With SevenNet-l3i5+D3(BJ) (machine-learned potential), we obtain for As substituting for S in Al4Se3S [P3m1] (1 in 4) a substitution energy of 2.05 eV.
With r2SCAN, we obtain for ordered Al0.125In0.875P0.375As0.25Sb0.375 [Pm] a density of 5.139 g/cm³, a mean distance to the nearest neighbour of 2.572 Å, a lattice constant a of 7.517 Å, a lattice constant b of 8.705 Å, a lattice constant c of 7.533 Å and a β of the conventional cell of 109.4 °.
With LDA, we obtain for Y3C2Br [P-3m1] (remark: without LO-TO splitting) a highest zone-center phonon frequency of 552 cm⁻¹.
With SCAN, we obtain for a neutral aluminum-site vacancy (next to 6 Al, 2 Ir, 2 Ni and 4 Ru) in Ru3IrNi2Al6 [P4mm] (24-atom cell, from the pure elements) (remark: doubtful: it includes the strain energy of another functional's geometry) a formation energy of 4.41 eV.
With PBE+D3(BJ), we obtain for an indium-on-gallium substitution in gallium monosulfide [R-3m] (1 in 14) a lattice constant a of 3.635 Å, a lattice constant c of 23.20 Å, a mean distance from the doped site to its 4 nearest neighbours of 2.532 Å and a change in volume per atom of 1.376 %.
When Mg0.2Zn0.8O (wurtzite, P63mc) is measured, the band gap is 3.58 eV (film, 300 K, UV-Vis transmittance and reflectance). Calculations on the (100) surface of ordered Mg0.2Zn0.8O [C2/m] (13.0 Å film) with LDA (remark: doubtful: the gap is so narrow that the bands may be crossed or inverted) yield a calculated band gap of 0.04 eV.
Calculations on the (11-20) surface of AuGaTe2 [P3m1] (6.6 Å film) with LDA yield a mean distance to the nearest neighbour of 2.623 Å, a distance between the film's outermost nuclei of 5.116 Å and a shortest distance between two atoms of 2.558 Å.
With PW91, we obtain for the (001) surface of FeSb2 [Pnnm] (4.7 Å film) (remark: doubtful) a density of states within about 0.2 eV of the Fermi level of 1.170 states/eV per atom.
With MACE-MPA-0 (machine-learned potential), we obtain for the (010) surface of ordered CdSe0.25Te0.75 [Cm] (11.5 Å film) a surface energy of 0.15 J/m².
When bulk ZrO2 (tetragonal, P42/nmc) is measured, the band gap is 5.8 eV. With PBEsol, we obtain for the (101) surface of t-zirconium oxide (5.9 Å film) a calculated band gap of 3.62 eV.
Calculations on ordered Sn0.5Si0.5O2 [Pc] with PBEsol yield a formation energy of -2.11 eV per atom.
Calculations on the (001) surface of NbPS [Immm] (12.0 Å film) with r2SCAN yield a surface energy of 1.32 J/m².